Calculated properties

r²SCAN gives Ti2CP (P6_3/mmc, hexagonal) a phonon-limited resistivity at 300 K of 30.6 μΩ cm. r²SCAN gives Al2Nb3C (P4_132, cubic) a net moment of 0.00 μB/atom. r²SCAN gives Sc2Y3Ge3 (P6_3/mcm, hexagonal) (remark: the magnetic order is undecided) a net moment of 0.09 μB/atom. r²SCAN+rVV10 predicts that LiHF2 (lithium hydrogen difluoride) (R-3m, rhombohedral) has a density of 2.34 g/cm³, an energy above competing phases of -18 meV/atom and a cohesive energy of 3.92 eV/atom. When it is measured, the density is 2.22 g/cm³. r²SCAN+rVV10 predicts that CsSrI3 (cesium strontium iodide) (R-3, rhombohedral) has a net moment of 0.00 μB/atom. r²SCAN predicts that BiCdSrH (P3m1, trigonal) has a density of 6.75 g/cm³, an energy above competing phases of 10 meV/atom and a cohesive energy of 2.42 eV/atom. r²SCAN+rVV10 gives Sc5RbTe8 (C2/m, monoclinic) (remark: without LO-TO splitting) a top optical phonon of 271 cm-1. r²SCAN+rVV10 predicts that PbICl (lead chloride iodide) (R-3m, rhombohedral) has a net moment of 0.00 μB/atom. r²SCAN+rVV10 gives beta-tin(II) sulfide (Cmcm, orthorhombic) a density-of-states mass of the electrons of 0.36 mₑ, an electron mass in the lightest direction of 0.09 mₑ, an electron mass in the heaviest direction of 0.79 mₑ, an electrons' distance to the next band at their edge of 3.41 eV, a density-of-states mass of the holes of 0.28 mₑ and a hole mass in the lightest direction of 0.06 mₑ. As measured, SnS (Pnma) has an electron mass of 0.45 m_e (density-of-states, approximate). As measured, SnS (orthorhombic, Pnma) has a hole mass of 0.95 m_e (density-of-states). r²SCAN predicts that CoHo2Ge6 (Amm2, orthorhombic) has a volume of 18.9 Å³/atom. r²SCAN gives BeNa24Te7F12 (P-43m, cubic) an energy of formation of -2.12 eV/atom. r²SCAN+rVV10 gives ZrLi2Br6 (P-31m, trigonal) a static permittivity of 8.4. r²SCAN predicts that Sn2GaBr4Cl (I4/mcm, tetragonal) has a mean electron mass of 0.78 m_e. rev-vdW-DF2 gives SnSb2Br2 (R-3m, rhombohedral) a calculated least direct gap of 0.19 eV. r²SCAN+rVV10 predicts that ThLa3 (P6_3/mmc, hexagonal) has a net moment of 0.00 μB/atom. r²SCAN gives RbIr2As2 (I4/mmm) a product of λ and the phonons' mean square energy in r2SCAN of 78 meV² and a logarithmic mean energy of the phonons that couple of 13.2 meV. r²SCAN+rVV10 predicts that NaCs3O2 (R-3m, rhombohedral) has a net moment of 0.00 μB/atom. rev-vdW-DF2 gives ZrSiTe (zirconium silicon telluride) (P4/nmm, tetragonal) a volume of 21.6 Å³/atom. As measured, ZrSiTe (P4/nmm) has a volume of 21.66 Å³/atom (295 K, diffraction). r²SCAN+D4 gives BiPS4 (bismuth thiophosphate) (P-1, triclinic) a density of 4.13 g/cm³ and an energy above competing phases of -26 meV/atom. In experiments on BiPS4 (Ibca), the density is 4.18 g/cm³ (single crystal, directly measured density). vdW-DF3-opt2 predicts that NbHg3OF5 (Cm, monoclinic) has a volume of 19.1 Å³/atom. r²SCAN+rVV10 gives IrMgAs (Pnma, orthorhombic) an energy of formation of -0.46 eV/atom. r²SCAN predicts that Na3BO3 (trisodium borate) (P2_1/c, monoclinic) has a net moment of 0.00 μB/atom. r²SCAN+rVV10 predicts that In6ScTh (Fm-3m, cubic) has a highest vibration at Γ, without the longitudinal shift of 165 cm⁻¹, a lowest optical vibration of 50 cm⁻¹ and a frequency of Sc in step with its own copies of 147 cm⁻¹. PBEsol, harmonic gives NaCuSe (P4/nmm) (element: Cu) a root-mean-square displacement of Cu along one axis at 298 K by PBEsol of 0.164 Å. r²SCAN+D4 predicts that CuHS (Pmn2_1, orthorhombic) has a mean electron mass of 0.32 m_e. r²SCAN+rVV10 predicts that CrSI (Pmmn, orthorhombic) (remark: the magnetic order is undecided) has a net moment of 1.00 μB/atom. r²SCAN+rVV10, averaged at 300 K predicts that In3AsSe3 (R3m, rhombohedral) has a mean hole mass of 0.52 mₑ. r²SCAN gives Ni2CaAs2 (I4/mmm, tetragonal) a root-mean-square Fermi velocity of 5.71 10⁵ m/s. r²SCAN gives WNbCN (Pmm2, orthorhombic) a volume of 10.7 Å³/atom. r²SCAN predicts that HgF2 (Fm-3m) has a lowest optical vibration of 192 cm⁻¹ and a width of negative permittivity between 30 and 330 cm⁻¹ of 138 cm⁻¹. phonons at Γ and the response to a field (r²SCAN+D4) gives AlAuTe2 (Ibam, orthorhombic) (temperature: 300, carriers: electrons, doping: 19) a static permittivity, as AMSET was given it of 9.3 and a polar phonon's effective energy of 36 meV. PBE gives InKTe2 (I4/mcm, tetragonal) a density of 4.69 g/cm³, an energy above competing phases of -62 meV/atom and a cohesive energy of 2.71 eV/atom.